Ag1 Al1 Cu1 (C2/m) was studied in PET-OMAD-S (machine-learned potential) (remark: without LO-TO splitting), where its maximum zone-center phonon frequency (no LO-TO splitting) equals 279 cm^-1.
Co6 Ge3 Si3 Zr1 (P-6m2) was studied in MACE-MPA-0 (machine-learned potential) (remark: without LO-TO splitting), where its maximum zone-center phonon frequency (no LO-TO splitting) equals 419 cm^-1.
Within PBE, CdIn4As4Te (R3m) (remark: without LO-TO splitting) is found to have a maximum zone-center phonon frequency (no LO-TO splitting) of 208 cm^-1.
Within PET-OMat-S (machine-learned potential), ordered AlSb₀.₆As₀.₄ (I-4m2) is found to have a V/N of 27 Å^3/atom.
WMoS3Se (P3m1) was studied in PBE+D3(BJ), where its V/N equals 18 Å^3/atom.
Within PBEsol, a 2D sheet of S8 Sn1 Ta3 is found to have an E_f of -0.9 eV per atom.
Within SevenNet-0 (machine-learned potential), hcp Fe is found to have a V/N of 10 Å^3/atom. Experiment gives Fe (Im-3m) a volume of 11.73 Å³/atom (diffraction).
Al8 As4 N1 P3 (R3m) was studied in GFN1-xTB (tight binding) (remark: without LO-TO splitting), where its maximum zone-center phonon frequency (no LO-TO splitting) equals 429 cm^-1.